First-principles data

Crystal	Symmetry	System	Theory	Remark	Volume [Å3/atom]	observed
Al2MgSe4	Ama2, #40	-	MACE-MPA-0 (machine-learned potential)	-	26	-
VNi3	P63/mmc	-	PET-OMat-S (machine-learned potential)	-	11	VNi3 (I4/mmm): volume = 11.31 Å³/atom (diffraction)
ordered Cd0.25Hg0.25Zn0.5Te0.5Se0.5	P1, #1	-	HSE06	-	29	-
GeOs	P213, #198	-	MACE-MPA-0 (machine-learned potential)	-	15	-
Hf3N8Sc5	R-3m, #166	-	PBEsol	-	11	-
Pd4RhZn5	P4/mmm, #123	-	vdW-DF2	-	16	-
Al4Co2IrNi	Pmm2, #25	-	r²SCAN	doubtful	12	-
ClF3Sn	Cmcm, #63	under 3 GPa	MACE-MPA-0+D3(BJ) (machine-learned potential)	-	18	-
Ag2Co5Ir	Amm2, #38	ε_[001] = +1%, uniaxial	r²SCAN	-	13	-
AlAs2In2Sb	P-3m1, #164	under biaxial strain of -1.5% in the (0001) plane	MACE-MPA-0 (machine-learned potential)	-	23	-
AsBaPt2	I-42d, #122	-	PET-OMat-S (machine-learned potential)	-	29	-
SrPd2Si2	P4/nmm	-	HSE06	-	18	-
Au6NbNi	P4/mmm, #123	-	r²SCAN	-	17	-
Sc2Ge2O5	P-3m1	-	rev-vdW-DF2	-	13	-
SrBi2O6	P-31m	-	PBEsol	-	16	volume = 15.77 Å³/atom (diffraction)
C5Si3Zr2	I-4m2, #119	-	MACE-MPA-0 (machine-learned potential)	-	13	-
W4AuGeC2	P-6m2	-	r²SCAN	-	14	-
AsInMgSn	P4mm, #99	-	PBEsol	-	23	-
C2SeSnTa4	P-6m2, #187	ε_[1-100] = +1.5%, uniaxial	r²SCAN	-	15	-
Ti5Mo4Ni	P4/mmm	-	r2SCAN+rVV10	-	15	-
InO4ScZn	R3m, #160	under biaxial strain of +1% in the (0001) plane	WC	-	13	-
Al3As2B3N4	P3m1, #156	under biaxial strain of -1% in the (0001) plane	r2SCAN+rVV10	-	11	-
AgCuK2Te2	P-6m2, #187	-	HSE06	-	31	-
Fe2Ni3Pd3	Pmmm, #47	under biaxial strain of -2% in the (001) plane	MACE-MPA-0 (machine-learned potential)	-	13	-
R-phase NiTi	P-3, #147	ε_[0001] = -1%, uniaxial	EAM (force field)	doubtful	14	unstrained NiTi (P-3): volume = 13.66 Å³/atom (diffraction)
rubidium lead bromide	R-3c, #167	-	PBEsol	-	38	-
HfTa4C3N	Cm	+1% uniaxial strain along [100]	PBEsol	-	12	-
C4MoSi3	Amm2, #38	under 6 GPa	PBEsol	-	11	-
Fe2AlB2	Cmmm	+1.6% biaxial strain in the (001) plane	PBEsol	-	9	unstrained Fe2AlB2 (Cmmm): volume = 9.28 Å³/atom (diffraction)
AuGa3Zr2	R-3m, #166	under biaxial strain of +2.4% in the (11-20) plane	r²SCAN	-	18	-
Hg3S4Te2Zn3	P3m1, #156	-	BEEF-vdW	-	27	-
CaPd5AlGa	Cmcm	-	PBEsol	-	15	-